First-principles data

formula; space group; case; method; remark; result; measured
trigonal InGa3Al2P6; P3m1; -; LDA; -; hole eff. mass (directional harmonic avg.) 0.336 m₀; -
hexagonal MnSi2; P6_222; -; PBEsol; -; net spin moment 0.33 Bohr magnetons per atom; -
perovskite KZnF3; Pm-3m; at 5 GPa; LDA; -; calculated direct gap E_g,dir 6.384 eV; -
orthorhombic In2Ga2AsSb3; Pmm2; -; PET-OMat-S (machine-learned potential); -; incompressibility 42 GPa; -
tetragonal CdY2Ag; P4/mmm; -; optB86b-vdW; -; volume 24.4 A^3/atom; -
orthorhombic In3AlN2P2; Amm2; -; PET-OMAD-S (machine-learned potential); -; formation energy per atom -0.14 eV atom⁻¹; -
triclinic V10NiPt; P-1; -; r2SCAN; doubtful: the cell and its end members may not have kept one structure; energy relative to the composition-weighted average of V5Pt and V5Ni in their C2/m forms -1.966 meV/atom; -
orthorhombic Rb4AuCl3; Cmmm; -; r2SCAN; without LO-TO splitting; highest optical phonon frequency at Γ 134 cm⁻¹; -
tetragonal SrRhCoP2; I-4m2; -; PBEsol+SOC; -; mean density of states in a window of roughly ±0.2 eV centred on E_F 0.780 states/eV per atom; -
cubic MgTaCu4; F-43m; -; LDA; doubtful: it includes the strain energy of another functional's geometry; formation energy per atom 0.09 eV atom⁻¹; -
trigonal NaInSnF6; P312; -; r²SCAN+SOC; -; calculated E_g 3.31 eV; -
cubic NaAu3SnTe4; P-43m; -; AM05+SOC; doubtful; mean density of states in a window of roughly ±0.2 eV centred on E_F 0.547 states/eV per atom; -
rhombohedral MgSiO3; R32; under 4 GPa pressure; r2SCAN; -; relative volume change -1.675 %; -
tetragonal VPtGa2; P4/mmm; -; LDA; -; volume 13.8 A^3/atom; -
rhombohedral Ba2LaRuO6; R-3; -0.75% (0001) biaxial strain; PBEsol; not the ground state; "max. atomic spin moment m_s 1.663 μ_B; strain energy per atom 0.970 meV/atom; half-trace of the in-plane stress tensor (compression negative) -1.329 GPa"; unstrained Ba2LaRuO6 (P-1): ordered moment 1.96 μB (powder, for Ru, neutron diffraction)
rhombohedral CsKH2; R3m; -; HSE06; -; calculated direct gap E_g,dir 3.627 eV; -